Computed values

WIrCo2 (Cmcm), (010) surface, 8.9 Å film | PBEsol+DMFT | largest long-lived d-shell local moment in the paramagnetic state: 0.370 μB | max. instantaneous d moment: 1.514 μB | quasiparticle mass renormalization: 1.389
L12 TiRh3, Ge atom occupying a Ti lattice site (Ge_Ti), 1 in 8 | MS-B86bl (remark: doubtful: it includes the strain energy of another functional's geometry) | substitution energy E_sub: 1.5 eV
MgBiS2Br(100) surface (C2/m), 12.6 Å film | GGA-PBEsol | surface energy γ: 0.4 J m-2
In4Ga4SSe7 (P1), neutral Se vacancy defect (Vac_Se) (site 7 of 7), 32-atom cell, from the pure elements | HSE06+D3(BJ) (remark: doubtful: it includes the strain energy of another functional's geometry) | formation energy E_f: 2.7 eV
RuNi4Al5 intermetallic (C2/m), (100) slab, 5.9 Å film | MACE-MPA-0 (machine-learned potential) | surface energy γ: 2.0 J m-2
GaScInN3 (Cc) | PET-OMat-S (machine-learned potential) | formation enthalpy: -0.7 eV per atom
RhAu3Cu4 intermetallic (C2/m), (100) slab, 8.0 Å film | r²SCAN | mean NN distance: 2.569 Å | film thickness measured between the outermost atomic centers: 6.277 Å | minimum distance between any two atoms: 2.520 Å
D03 Ta3W (Fm-3m) | MGGAC | electronic density of states near the Fermi level (within about 0.2 eV): 0.992 states/eV per atom | mean Fermi velocity ⟨vF⟩: 6.304 10⁵ m/s
Cd4S2SeTe (Amm2), neutral S antisite on the Te site (S_Te), 32-atom cell, from the pure elements | r²SCAN | formation energy E_f: -0.7 eV
MoGe5N8 (Pmma), close pair | MS0 (remark: doubtful: it includes the strain energy of another functional's geometry) | pair interaction energy E_int (negative values indicate attraction): -1.152 eV
NbWO4 (niobium tungsten oxide) (I4_1md), neutral Nb vacancy defect (Vac_Nb), 36-atom cell, from the pure elements | r2SCAN+SOC (remark: doubtful: it includes the strain energy of another functional's geometry) | formation energy E_f: 3.5 eV
RuCoAl (F-43m), neutral Al vacancy, 24-atom cell | GGA-PBEsol | mean radial shift ⟨Δr⟩ of the defect's first neighbours (negative if inward): -0.830 Å | largest host-atom relaxation distance: 0.830 Å
La3NiCu3 intermetallic (C2/m), (100) slab, 10.0 Å film | r²SCAN | electronic density of states near the Fermi level (within about 0.2 eV): 0.906 states/eV per atom
TiSi2-type RuAl2, Zn atom occupying a Ru lattice site (Zn_Ru), 1 in 8 | r²SCAN | substitution energy E_sub: 3.8 eV
AgIn2Sn2 intermetallic (I4mm), neutral In antisite on the Ag site (In_Ag), 25-atom cell | r²SCAN | electronic density of states near the Fermi level (within about 0.4 eV): 0.457 states/eV per atom
Cu4Zn8Sn intermetallic (C2/m), Cd atom occupying a Zn lattice site (Cd_Zn) (14-fold site), 1 in 16 | DFT-LDA | electronic density of states near the Fermi level (within about 0.4 eV): 0.287 states/eV per atom
FePd2Cu intermetallic (P4/mmm), (110) slab, 3.8 Å film | HSE (remark: doubtful: the cells may be in different spin or electronic states, so their differences needn't come from the stated change) | electronic density of states near the Fermi level (within about 0.2 eV): 0.266 states/eV per atom | spin polarization P close to the Fermi level: -12.65 %
La2Rh5B4 (lanthanum rhodium boride) (Fmmm) | MACE-MPA-0 (machine-learned potential) | volume: 14 A^3/atom [expt.: volume = 14.17 Å³/atom (diffraction)]
Ti6Ga2C (P4/mmm), W substituting for Ti (12-fold site), 1 in 24 | GGA-PBEsol | substitution energy E_sub: 0.5 eV
AgCu2AuSn2 (Cmcm), (010) surface, 6.3 Å film | HISS | electronic density of states near the Fermi level (within about 0.2 eV): 0.249 states/eV per atom
CrAs2 (chromium arsenide) (Cmc2_1), (110) slab, 8.8 Å film | rMS-RPBEl | vacuum work function: 4.0 eV
Ti3AuAl2 intermetallic (Cmmm) | BLYP | electronic density of states near the Fermi level (within about 0.2 eV): 1.040 states/eV per atom
awaruite (Ni3Fe), (311) slab, 4.2 Å film | PBEsol+SOC | magnetic moment per atom: 1.2 μ_B/atom
MnCoGe (manganese cobalt germanide) (Pnma), (001) slab, 10.5 Å film | GGA-PBEsol | vacuum work function: 4.5 eV